* MoMnP2 (P-3m1, no. 164): DFT (PBE) atomic volume 13.6 Å³ per atom
* Li2TaNbO6 (R3, no. 146), external pressure of 9 GPa: DFT (PBEsol) atomic volume 10.1 Å³ per atom
* HfWN (P31m, no. 157), (11-20)-plane biaxial strain: +1.6%: DFT (LDA) atomic volume 13.3 Å³ per atom
* Ga4B3P7 (Cm, no. 8): PET-OMat-S+D3(BJ) (machine-learned potential) atomic volume 16.0 Å³ per atom
* HgBe3S2Se2 (Pmm2): DFT (r2SCAN) atomic volume 18.4 Å³ per atom
* rock-salt LaAs (Fm-3m), -1.2% biaxial strain in the (001) plane: DFT (r2SCAN) atomic volume 29.2 Å³ per atom; vs experiment: unstrained LaAs (Fm-3m): volume = 28.72 Å³/atom (diffraction)
* diopside (calcium magnesium disilicate) (C2/c, no. 15), (001)-plane biaxial strain: +1%: DFT (LDA) atomic volume 10.8 Å³ per atom; vs experiment: unstrained CaMgSi2O6 (C2/c): volume = 10.98 Å³/atom (diffraction)
* Ga6AsN5 (P31m), +2.4% biaxial strain in the (0001) plane: MACE-MPA-0+D3(BJ) (machine-learned potential) atomic volume 13.4 Å³ per atom
* BaSrHgAs2 (P3m1, no. 156): DFT (PBEsol) atomic volume 30.0 Å³ per atom
* willemite-II trisilicon tetranitride: PET-OMAD-S (machine-learned potential) atomic volume 9.6 Å³ per atom; vs experiment: Si3N4 (P63/m): volume = 10.39 Å³/atom (200 K, diffraction)
* PbSnPF (Amm2), at 1 GPa: DFT (PBEsol) atomic volume 21.8 Å³ per atom
* MnFeCo3Ni3 (P-4m2), at 3 GPa: MACE-MPA-0 (machine-learned potential) atomic volume 11.2 Å³ per atom
* YSc2GaN4 (P4/mmm, no. 123), (001)-plane biaxial strain: -1.5%: PET-MAD-S 1.6 (machine-learned potential) atomic volume 11.7 Å³ per atom
* RuNiAl3 (I4mm, no. 107): DFT (PBE) atomic volume 13.4 Å³ per atom
* ordered Sn0.25Ge0.75 (P63mc, no. 186), (0001)-plane biaxial strain: +1%: MACE-MPA-0 (machine-learned potential) atomic volume 26.7 Å³ per atom
* In6P5As (Cm, no. 8): optB88-vdW atomic volume 27.4 Å³ per atom
* cubic perovskite strontium hafnium oxide: SevenNet-0 (machine-learned potential) atomic volume 14.2 Å³ per atom
* Cs2SnBr6 (Fm-3m): PW91 atomic volume 39.3 Å³ per atom
* Hf4Zr3N7 (R-3m, no. 166), +1% uniaxial strain parallel to [0001]: MACE-MPA-0 (machine-learned potential) atomic volume 12.0 Å³ per atom
* ordered Zr0.5Ti0.5Se2 (P-4m2, no. 115), external pressure of 1 GPa: PET-OMAD-S (machine-learned potential) atomic volume 21.7 Å³ per atom; vs experiment: Zr0.5Ti0.5Se2 (P2/m) at ambient pressure: volume = 23.13 Å³/atom (diffraction)
* Ca5CdO6 (Cm), +0.75% uniaxial strain along [100]: DFT (PBEsol) atomic volume 15.9 Å³ per atom
* Ti2CoCu (P4/mmm, no. 123): EAM (force field) atomic volume 14.4 Å³ per atom
* Na2Mn3Te3O16 (C2, no. 5): PBE+U atomic volume 11.8 Å³ per atom
* Cd3In (I4/mmm, no. 139), external pressure of 8 GPa: PET-MAD-S 1.6 (machine-learned potential) atomic volume 19.9 Å³ per atom
* Ge5Si9 (R3m), +0.5% biaxial strain in the (10-10) plane: Tersoff (force field) atomic volume 21.1 Å³ per atom
* rutile TiO2 (P42/mnm), -1% biaxial strain in the (001) plane: DFT (r2SCAN) atomic volume 10.3 Å³ per atom; vs experiment: unstrained TiO2 (P42/mnm): volume = 10.41 Å³/atom (diffraction)
* InSbTe3 (Cm, no. 8), external pressure of 1 GPa: DFT (LDA) atomic volume 29.5 Å³ per atom
* Sc2InN3 (Immm, no. 71), (001)-plane biaxial strain: +1.2%: PET-OMAD-S (machine-learned potential) atomic volume 11.8 Å³ per atom
* Ga3PSb2 (F222, no. 22): DFT (PBE) atomic volume 26.7 Å³ per atom
* monoclinic strontium zinc tungstate, (001)-plane biaxial strain: +1.5%: WC atomic volume 12.7 Å³ per atom; vs experiment: unstrained Sr2ZnWO6 (P21/c): volume = 12.52 Å³/atom (diffraction)
* WNbIrPt (Pmm2, no. 25): MACE-MPA-0 (machine-learned potential) atomic volume 15.7 Å³ per atom
* Ge4SSe3 (Pm): rVV10 atomic volume 24.4 Å³ per atom